First-principles data

Q: What does PBE+D3(BJ) give for ordered Mg0.5Zn0.5Cl2 (P2/m, No. 10) (on the lattice of MgCdCl4) (remark: without LO-TO splitting)?
A: The maximum zone-center phonon frequency (no LO-TO splitting) is 302 cm^-1.

Task: estimate the DFT-PBEsol result for manganese(II) sulfide (Cmc2_1, No. 36) (-0.75% uniaxial strain along [100]).
Answer: volume 19.3 Å³ per atom
Experiment gives unstrained MnS (F-43m) a volume of 21.95 Å³/atom (diffraction).

Task: estimate the DFT (LDA) result for YScN2 (P4/mmm, No. 123).
Answer: volume 12.5 Å³ per atom

Task: estimate the DFT (LDA) result for SnCdO2 (P4mm, No. 99).
Answer: volume 16.1 Å³ per atom

Q: What does WC give for ordered Sn0.2Si0.8C (R3m, No. 160)?
A: The harmonic average of the effective mass of holes over crystal directions is 0.597 mₑ.

Q: What does SevenNet-l3i5 (machine-learned potential) give for ordered GaP0.75As0.25 (P-4m2, No. 115) (on the lattice of In4P3As)?
A: The lowest q = 0 optical phonon frequency ν_opt (minus sign if imaginary) is 73.85 cm^-1.

Q: What does DFT-PBEsol give for Tl2TeCl6 (Fm-3m) (-1% uniaxial strain along [001])?
A: The effective mass of electrons is 0.43 mₑ.

Q: What does DFT-PBEsol give for Sr2TiMnO6 (P4/mmm, No. 123) (+1.6% biaxial strain in the (001) plane) (remark: not the ground state)?
A: The largest atomic spin magnetic moment is 2.602 μ_B, the strain-induced change in total energy is 6.248 meV atom⁻¹ and the direction-averaged in-plane stress σip (positive for tension) is 5.513 GPa.

Task: estimate the rev-vdW-DF2 result for manganese phosphorus trisulfide (C2/m, No. 12) (-1.5% uniaxial strain along [010]).
Answer: volume 19.8 Å³ per atom

Q: What does DFT-PBE give for TaTiCo6Al4 (Pmm2, No. 25) (-1% biaxial strain in the (001) plane)?
A: The maximum first-shell Ta–neighbour separation r_max is 2.557 Å and the out-of-plane strain normal to (001) is 0.970 %.

Task: estimate the DFT (LDA) result for Ni2PdSn (Fm-3m, No. 225).
Answer: DOS at EF 0.614 states/eV per atom and ⟨vF⟩ 5.618 10⁵ m/s

Q: What does PBE+D3(BJ) give for 2H-tungsten diselenide (+3% biaxial strain in the (0001) plane, other dimensions held) (remark: doubtful)?
A: The static k value is 13.3.
When unstrained WSe2 (P63/mmc) is measured, the static permittivity is 16 (in the basal plane).

Task: estimate the PBE+U result for LaBiV2O7 (Imma, No. 74).
Answer: largest atomic spin magnetic moment 1.040 μ_B

Q: What does DFT-PBE give for KLaHf2O6 (Amm2, No. 38) (on the lattice of KLaTi2O6)?
A: The calculated E_gap is 3.66 eV.

Task: estimate the DFT-PBE result for B2 AlRu (Pm-3m, No. 221).
Answer: volume 13.5 Å³ per atom
In experiments on AlRu (Pm-3m), the volume is 13.39 Å³/atom (diffraction).

Q: What does DFT-PBEsol give for a sheet of WMoS4 (+1.5% uniaxial strain along a shortest lattice vector, other dimensions held)?
A: The ionization potential (IP) is 5.90 eV.

Task: estimate the HSE06@PBE result for berndtite (tin disulfide) (P-3m1, No. 164) (+2% biaxial strain in the (0001) plane).
Answer: calculated minimum direct band gap 2.018 eV
In experiments on unstrained SnS2 (CdI2 type (C6), P-3m1), the smallest direct gap is 2.88 eV (direct transition, optical absorption).

Q: What does PBE0 give for ZnCr2O2Se2 (Cm, No. 8) (spins alternating (010) planes) (remark: doubtful: the step to a band edge, which was taken from another method's bands, may not hold here)?
A: The calculated minimum direct band gap is 2.340 eV.

Q: What does DFT-PBEsol give for CoPdNi2 (R3m, No. 160)?
A: The magnetization M is 0.84 μB per atom.

Task: estimate the DFT-PBEsol result for Ta2Al (P4_2/mnm, No. 136) (on the lattice of V2Al).
Answer: near-Fermi-level density of states (DOS, window half-width ≈ 0.4 eV) 0.555 states/eV per atom

Q: What does GFN1-xTB (tight binding) give for ordered Ge0.3Si0.7 (Imm2, No. 44) (-1.6% biaxial strain in the (001) plane) (remark: doubtful: the gap is so narrow that the bands may be inverted)?
A: The harmonic average of the effective mass of holes over crystal directions is 0.221 mₑ.

Q: What does PET-MAD-S 1.6 (machine-learned potential) give for ZrSi4C5 (P3m1, No. 156)?
A: The C11 is 394.3 GPa, the C12 is 95.51 GPa, the C13 is 66.04 GPa, the C33 is 456.3 GPa and the C44 is -60.89 GPa.

Q: What does DFT-PBEsol give for Al3PAs2 (P3m1, No. 156)?
A: The shear sound speed (polycrystalline) is 3.554 km s⁻¹ and the Debye temperature (elastic) is 420.1 K.

Task: estimate the DFT-PBE result for ordered PbS0.75Se0.25 (R-3m, No. 166) (-2.4% uniaxial strain along [0001], other dimensions held).
Answer: strain-induced change in total energy 3.900 meV atom⁻¹ and σ_uniaxial (tensile > 0) -1.887 GPa